Computed values

Compound	Symmetry	Case	Functional	Remark	Result	measured
rock-salt tantalum carbide	-	-	PBE	-	cell volume per atom 11.2 Å³/atom	volume = 11.04 Å³/atom (diffraction)
MoWO6	P4mm	+2% (001) biaxial strain, out-of-plane dimension fixed	SCAN	-	calculated bandgap energy 0.45 eV	-
CuAu-ordered GaInSb2	-	-	MS2	-	formation enthalpy -0.10 eV atom⁻¹	-
MnNa5O5	C2/c	alternating spin-up and spin-down (001) planes	PBEsol	-	cell volume per atom 12.9 Å³/atom	-
HgZnSeTe	R3m	-	HSE06	-	calculated minimum direct energy gap 0.281 eV	-
BaO	P4/nmm	-	LDA	doubtful: the cell is unstable against strain in DFT	C11 82.92 GPa; C12 127.5 GPa; C13 18.87 GPa; C33 75.36 GPa; C44 18.73 GPa	-
NbHf3O8	Amm2	(001) biaxial strain, ε = +0.75%	r²SCAN	-	calculated bandgap energy 0.00 eV	-
AgRb2PO4	P21/m	-	PBE0@PBE	-	calculated bandgap energy 4.78 eV	-
MnLi3Na2O4	Aea2	-	r²SCAN	-	magnetization M 0.40 μB/atom	-
B2S2Te	I41md	uniaxial strain ∥ [110]: -3.6%	HSE06	-	calculated bandgap energy 2.49 eV	-
TiSnS4	P-4m2	-	r²SCAN	-	density of states within about 0.2 eV of the Fermi energy 0.047 states/eV per atom	-
ReSb4	P-1	(100) biaxial strain, ε = -0.5%	PBEsol	-	calculated bandgap energy 0.00 eV	-